Simulation summary

Pb5ZnSTe5 in P3m1 by GGA-PBEsol -> volume 38.9 Å^3/atom
NiIn5 in I4/mcm, No. 140, -0.75% (001) biaxial strain by PET-OMat-S (machine-learned potential) -> energy difference ΔE with respect to the unstrained lattice 0.504 meV per atom, average in-plane stress (σxx + σyy)/2 (tensile > 0) -0.479 GPa
Ga3AlN2P2 in Pm, No. 6 by HSE -> calculated E_gap 1.06 eV
HfSnPtS6 in P3m1, No. 156 by rev-vdW-DF2 -> hole eff. mass (directional harmonic avg.) 1.216 m0
tetragonal bismuth oxybromide, (001)-plane biaxial strain: -4.5%, cell clamped out of plane by PET-OMAD-S+D3(BJ) (machine-learned potential) (remark: doubtful: it relaxed to a cell whose proportions differ from the given one's by over 8%) -> energy difference ΔE with respect to the unstrained lattice 56.09 meV per atom, average in-plane stress (σxx + σyy)/2 (tensile > 0) -11.46 GPa
SnO2 in I-42d by GGA-PBEsol -> static dielectric constant ε0 5.9 [experiment: SnO2 (P42/mnm): static permittivity = 12.5]
MoPt5Cu4 in P4/mmm, No. 123, -2% (001) biaxial strain by r²SCAN -> density of states within about 0.2 eV of the Fermi energy 0.685 states/eV per atom, energy difference ΔE with respect to the unstrained lattice 9.229 meV per atom, average in-plane stress (σxx + σyy)/2 (tensile > 0) -5.434 GPa
In4GaB2Sb7 in Imm2, No. 44 by MACE-MPA-0 (machine-learned potential) -> polycrystalline shear modulus in the Voigt-Reuss-Hill approximation 18.44 GPa, VRH Young's modulus 49.07 GPa, νH 0.331, empirical-model Hv 2.784 GPa, polycrystalline longitudinal sound velocity 3.590 km/s, S-wave velocity of the polycrystalline material 1.806 km/s
MnGa4 in Im-3m, No. 229, sheared by +3% between the [110] and [001] axes by GGA-PBEsol (remark: not the ground state) -> density of states within about 0.2 eV of the Fermi energy 0.443 states/eV per atom, spin polarization near the Fermi level 45.24 %, maximum site-projected spin moment 0.582 μ_B, energy difference ΔE with respect to the unstrained lattice 3.581 meV per atom, τ 2.258 GPa [experiment: MnGa4 (Im-3m): ordered moment = 0.8 μB (for Mn, at 1.5 K, by neutron powder diffraction, on a polycrystal)]
K2ScTlBr6 in R3 by BLYP (remark: doubtful: it includes the strain energy of another functional's geometry) -> formation energy -1.90 eV per atom
NaTlAu2I4 in I222, No. 23 by PET-OMAD-S (machine-learned potential) (remark: doubtful: it relaxed to a cell whose proportions differ from the given one's by over 8%) -> lowest ω_opt(Γ) (< 0 if imaginary) 24.85 cm^-1
Cs5AgO2Te in P4/mmm, No. 123 by GGA-PBEsol -> polycrystalline shear modulus in the Voigt-Reuss-Hill approximation 7.74 GPa, VRH Young's modulus 20.58 GPa, elastic stiffness coefficient c11 34.42 GPa, elastic stiffness coefficient c12 9.00 GPa, elastic stiffness coefficient c13 13.63 GPa
CTe2 in Pbcn by r2SCAN+rVV10 -> calculated E_gap 0.90 eV
SrPbSn2O6 in I-42m, No. 121, +1.5% (100) biaxial strain by LDA -> calculated E_gap 1.26 eV
manganese aluminum germanide (MnAlGe) in Pmmn, No. 59, magnetic configuration: parallel by HISS -> density of states within about 0.4 eV of the Fermi energy 0.290 states/eV per atom, spin polarization near the Fermi level -37.05 %, maximum site-projected spin moment 3.446 μ_B [experiment: MnAlGe (Cu2Sb type, P4/nmm): ordered moment = 1.7 μB (for Mn, M(I) site)]
TiNbO4 in I-4m2, +2.25% shear strain between [100] and [001] by LDA (remark: doubtful) -> energy difference ΔE with respect to the unstrained lattice 0.581 meV per atom, τ 0.714 GPa
carbon disulfide (CS2) in P4_2/mnm, No. 136 by MACE-MPA-0+D3(BJ) (machine-learned potential) (remark: doubtful: it relaxed to a cell whose proportions differ from the given one's by over 8%) -> lowest ω_opt(Γ) (< 0 if imaginary) -28.51 cm^-1
BaPdAgBiSb in Pma2, No. 28, at 3 GPa by r²SCAN -> lattice constant a 6.793 Å, unit cell dimension b 11.09 Å, length of lattice vector c 6.808 Å, density ρ 8.838 g/cm^3, average nearest-neighbor distance 2.892 Å, d_min(Pd–first shell) 2.627 Å
Ti4VIn3 in I4/mmm, No. 139, +2% uniaxial strain parallel to [100] by LDA -> calculated E_gap 0.00 eV
BaSrSnBiO6 in F-43m, No. 216 by WC (remark: doubtful: it includes the strain energy of another functional's geometry) -> formation energy -2.05 eV per atom
CrPt5P in P4/mmm, No. 123, opposite spins on successive (110) layers by r²SCAN -> magnetization M 0.00 Bohr magnetons per atom
LiTi2PbO6 in C2/c by TASK -> density of states within about 0.4 eV of the Fermi energy 0.170 states/eV per atom
C10H4F2O2S in Pnma, No. 62 by r2SCAN+D3(BJ) -> volume 11.1 Å^3/atom [experiment: volume = 11.22 Å³/atom (120 K, diffraction)]
In2ScB2N5 in Cm, No. 8 by GGA-PBEsol -> calculated minimum direct energy gap 1.348 eV